Simulation summary

According to DFT (PBEsol), MoMnF5 [C2/c] has a mean electron mass of 1.58 m_e.
According to HSE06 hybrid DFT, orthorhombic La-Cu-Al-Ga compound La₂Cu₂AlGa₅ [Amm2, #38] (-2.4% [001] uniaxial strain) has a volume of 19.2 Å³/atom.
According to r2SCAN meta-GGA, tetragonal barium tin sulfide (Ba₃SnS₄) [P4/mmm, #123] has an energy of formation of -1.89 eV/atom.
According to PET-OMat-S (machine-learned potential), rhombohedral magnesium tin selenide (MgSn₄Se₅) [R3̄m, #166] has an elastic constant C44 of 35.91 GPa, a Poisson's ratio (Hill average) of 0.298, a longitudinal speed of sound in a polycrystal of 3.776 km/s, a transverse speed of sound in a polycrystal of 2.025 km/s and an elastic Debye temperature of 225.8 K.
According to optB88-vdW, cubic Cu-Ir compound CuIr₇ [Fm3̄m, #225] (under biaxial strain of -3% in the (001) plane) has a calculated band gap of 0.00 eV.
At the DFT (PBEsol) level, Zr2SeS [Aem2] shows an energy of formation of -1.45 eV/atom.
According to sX-LDA, hexagonal rubidium potassium sodium phosphide (RbKNaP) [P6₃mc, #186] has a calculated smallest direct gap of 0.447 eV.
According to r2SCAN meta-GGA, CsNiBr3 [P63/mmc] has a volume of 31.1 Å³/atom. As measured, it has a volume of 29.66 Å³/atom (100 K, diffraction).
At the DFT (PBEsol) level, monoclinic Ta-W compound Ta₂W₅ [C2/m, #12] shows a density of states within about 0.2 eV of the Fermi level of 0.402 states/eV per atom.
According to HSE06 hybrid DFT, CdMg3S3Te [R3m] has a calculated band gap of 2.51 eV.
According to WC, tetragonal strontium gold aluminum germanide (Sr₂Au₃AlGe₄) [P4̄m2, #115] has a density of states within about 0.2 eV of the Fermi level of 0.311 states/eV per atom.
According to DFT (PBEsol), cubic Cr-Ru compound Cr₃Ru [Pm3̄n, #223] (fixed Cr₃Co cell) has a largest spin moment on one atom of 0.000 μB, a Poisson's ratio (Hill average) of 0.347, a longitudinal speed of sound in a polycrystal of 7.911 km/s, a transverse speed of sound in a polycrystal of 3.825 km/s and an elastic Debye temperature of 577.0 K.
According to HSE06 hybrid DFT, Cs2MgZnAg2S4 [C222] has a calculated smallest direct gap of 3.256 eV and a median energy of the optical transitions of 7.209 eV.
According to SevenNet-l3i5 (machine-learned potential), cubic Mn-Co compound MnCo₇ [Fm3̄m, #225] (at p = 6 GPa) has a volume of 10.1 Å³/atom.
According to SevenNet-0 (machine-learned potential), Ca4PbSeI2 [P2/m] (remark: doubtful: it relaxed to a cell whose proportions differ from the given one's by over 8%) has a volume of 33.0 Å³/atom.
According to r2SCAN meta-GGA, La2YMn4Sn4 [Immm] (at 4 GPa) (remark: not the ground state) has a net moment of 1.47 μB/atom.
According to revTPSS, C18H8Se4 [P21/c] (on the lattice of C18H8S4) has a hole mass (harmonic mean over directions) of 1.075 m_e.
At the rev-vdW-DF2 level, trigonal tin vanadium molybdenum sulfide (SnVMoS₆) [P3m1, #156] (at p = 2 GPa) shows a density of states within about 0.2 eV of the Fermi level of 0.325 states/eV per atom, a spin polarisation near the Fermi level of 27.41 % and a largest spin moment on one atom of 1.005 μB.
At the WC level, monoclinic Hf-Ti-Zn-Al compound HfTi₂Zn₂Al₂ [C2/m, #12] (under biaxial strain of +2.25% in the (001) plane) shows a density of states within about 0.4 eV of the Fermi level of 0.776 states/eV per atom.
According to r2SCAN+rVV10+SOC, monoclinic C₁₀H₈N₂ [P2₁/c, #14] (remark: doubtful) has a hole mass (harmonic mean over directions) of 3.778 m_e.
At the r2SCAN+rVV10 level, MnPdPtO6 [P-31m] (remark: not the ground state) shows a hole mass (harmonic mean over directions) of 3.061 m_e, a largest spin moment on one atom of 3.035 μB and an energy relative to the P312 order of 8.243 meV/atom.
According to HSE06 hybrid DFT, orthorhombic potassium palladium sulfide (K₂PdS₂) [Pbam, #55] (remark: doubtful: it includes the strain energy of another functional's geometry) has an energy relative to the Immm structure of 20.61 meV/atom.
At the r2SCAN meta-GGA level, rhombohedral Cd₅S₄Se [R3m, #160] (under biaxial strain of +1% in the (0001) plane) shows a mean electron mass of 0.14 m_e.
At the HSE06 hybrid DFT level, monoclinic Cs₂KHTe₂O₈ [C2/m, #12] shows a mean electron mass of 0.58 m_e.
According to DFT (PBEsol), CuCdAlS3 [Cm] has a mean electron mass of 0.16 m_e.
According to DFT-LDA, orthorhombic Ni-Cu-Ga compound Ni₃Cu₃Ga₂ [Pmmm, #47] has a density of states within about 0.2 eV of the Fermi level of 0.357 states/eV per atom.
According to DFT (PBEsol), orthorhombic Na₂Ga₂SeTe₃ [Fmm2, #42] (fixed In₂Ga₂SeTe₃ cell) has a mean distance to the nearest neighbour of 2.736 Å and a mean distance from the Na site to its 10 nearest neighbours of 3.408 Å.
At the DFT (PBEsol) level, cubic iridium germanide (IrGe) [F4̄3m, #216] shows a volume of 20.4 Å³/atom. Experiment gives IrGe (Pnma) a volume of 15.37 Å³/atom (diffraction).
At the MACE-MPA-0 (machine-learned potential) level, TaCo4Al5 [P4/mmm] (+1% biaxial strain in the (001) plane) shows a volume of 12.7 Å³/atom.
According to r2SCAN meta-GGA, orthorhombic Rb₃NbSe₃Te [Cmc2₁, #36] (Cm atomic arrangement with 40% mixed pairs) has a mean electron mass of 1.10 m_e.
According to DFT (PBEsol), SrZrTeO6 [P312] has a calculated smallest direct gap of 2.767 eV.
At the revTPSS level, tetragonal Mg-Pt-Zn compound MgPt₄Zn₃ [I4/mmm, #139] shows a density of states within about 0.2 eV of the Fermi level of 0.225 states/eV per atom.